According to rVV10, 2H-SnS2 (P-3m1) has a volume of 23.6 Å³/atom.
At the PBE level, Cd2P3I (C2/c) shows a volume of 24.7 Å³/atom. When Cd2P3I (Cc) is measured, the volume is 23.74 Å³/atom (diffraction).
According to PET-OMat-S (machine-learned potential), CsNiCl3 (P63/mmc) has a volume of 27.7 Å³/atom. In the lab, CsNiCl3 (P63/mmc) shows a volume of 25.93 Å³/atom (100 K, diffraction).
At the r²SCAN level, wurtzite SiGe (P63mc) shows a volume of 21.3 Å³/atom.
According to revPBE, tetragonal Sn2SeS (P4/mmm) has a volume of 27.6 Å³/atom.
According to optB88-vdW, B2 NiAl has a volume of 12.0 Å³/atom. Experimentally, it has a volume of 11.96 Å³/atom (diffraction).
At the MACE-MPA-0 (machine-learned potential) level, monoclinic HfZrO4 (Pc) shows a volume of 11.5 Å³/atom.
According to MEAM (force field), L10 CoPt has a volume of 13.5 Å³/atom. As measured, it has a volume of 13.34 Å³/atom (diffraction).
According to PBE, orthorhombic MgZnO2 (Ama2) has a volume of 12.8 Å³/atom.
At the rigid-ion Morse (force field) level, tetragonal Ba2ZrSnO6 (P4/mmm) shows a volume of 14.4 Å³/atom.
According to PBEsol+U, orthorhombic Mg2ZnHgSTe3 (Pmm2) has a volume of 29.4 Å³/atom.
At the r²SCAN level, chalcopyrite CuGaTe2 (I-42d) shows a volume of 27.3 Å³/atom.
At the PET-OMat-S (machine-learned potential) level, orthorhombic WMn (Cmmm) shows a volume of 13.9 Å³/atom.
At the PBE level, trigonal SrGeMoO6 (P312) shows a volume of 13.8 Å³/atom.
At the PBE level, Ba3SrO4 (Pm-3m) shows a volume of 20.9 Å³/atom.
At the PBEsol level, Ni2CuAl (Pmm2) shows a volume of 11.4 Å³/atom.
According to PBEsol, rhombohedral CdInAlO4 (R3m) has a volume of 12.3 Å³/atom.
According to PBEsol, monoclinic NbVO5 (Cm) has a volume of 12.9 Å³/atom.
According to LDA, CSi5 (C2/m) has a volume of 15.8 Å³/atom.
At the PET-MAD-S 1.6 (machine-learned potential) level, tetragonal AlScGaN3 (I4mm) shows a volume of 9.7 Å³/atom.
At the PBE level, orthorhombic HfZrNbN3 (Imm2) shows a volume of 11.5 Å³/atom.
At the PBEsol level, rhombohedral MgCdTe2 (R3m) shows a volume of 34.4 Å³/atom.
At the PBE level, orthorhombic HfSiTe4 (Cmc21) shows a volume of 30.7 Å³/atom.
According to PW91, zinc-blende InAs (F-43m) has a volume of 29.4 Å³/atom. When it is measured, the volume is 27.79 Å³/atom (diffraction).
At the rigid-ion Morse (force field) level, monoclinic Sn2TiSiO8 (Pm) shows a volume of 10.7 Å³/atom.
According to PBE, monoclinic HfSnGe2Si2N8 (Pm) has a volume of 13.3 Å³/atom.
At the SevenNet-0 (machine-learned potential) level, orthorhombic Hf2Ti2NbC4N (Imm2) shows a volume of 11.3 Å³/atom.
According to rev-vdW-DF2, orthorhombic InGaAl4As6 (C222) has a volume of 24.5 Å³/atom.
At the r²SCAN level, β-quartz GeO2 (P6222) shows a volume of 16.4 Å³/atom. In experiments on GeO2 (P42/mnm), the volume is 9.26 Å³/atom (diffraction).
At the MEAM (force field) level, monoclinic PdNi (C2/m) shows a volume of 13.1 Å³/atom.
At the MACE-MPA-0 (machine-learned potential) level, triclinic In3NAsSb (P1) shows a volume of 25.8 Å³/atom.
At the PBEsol level, orthorhombic Cs2PdPt2Se4 (Fmmm) shows a volume of 28.4 Å³/atom.